Simulation summary

- rhombohedral thorium nitride fluoride (ThNF) in No. 166: DD-r2SCANH with spin-orbit coupling theoretical energy gap 3.88 eV [measured: band gap 3.0 eV (approximate experimental value)]
- monoclinic Ga4SnO8 in No. 12: hybrid DFT (HSE06) theoretical energy gap 4.05 eV
- CuZn3InS5 in P1: r2SCAN+rVV10 formation energy -0.83 eV/atom
- triclinic FePd15Se32 in No. 2, (1-11) face: DFT (r2SCAN) work function 5.07 eV
- tetragonal CuNi2O4 in No. 141: hybrid DFT (HSE06) formation energy -0.94 eV/atom
- monoclinic MnMo17N36 in No. 8, (111) face: DFT (r2SCAN) (remark: may be polar) surface energy 2.24 J/m^2
- tetragonal Ti3Ag2 in No. 139, (001) face: DFT (r2SCAN) work function 4.17 eV
- monoclinic Rb2TaNiSe4 in No. 15, (100) face: r2SCAN+rVV10 surface energy 0.23 J/m^2
- cubic Hg27NS26 in No. 216, (100) face: DFT (r2SCAN) surface energy 0.36 J/m^2
- Ra7Ca2Mn3V2O20 in R-3m: r2SCAN+U mass density 7.02 g cm⁻³, energy relative to the most stable decomposition products -21 meV atom⁻¹
- rhombohedral CuAlP2S6 in No. 146: hybrid DFT (HSE06) theoretical lowest direct bandgap 3.39 eV
- trigonal Li2CaO2 in No. 164: r2SCAN+U, at the ground state's structure estimated depth of the Eu²⁺ 5d level below the conduction band minimum 0.91 eV
- YFe5Al7 in Imm2: DFT (r2SCAN) volume per atom 14.5 Å^3/atom
- Ca4Ni3(CN)2C in C2/m: DFT (r2SCAN) formation energy -0.46 eV/atom
- rhombohedral Pd3Te4 in No. 166: r2SCAN+rVV10 volume per atom 23.3 Å^3/atom
- rhombohedral NaSbSe2 in No. 166, (10-14) face: r2SCAN+rVV10 surface energy 0.31 J/m^2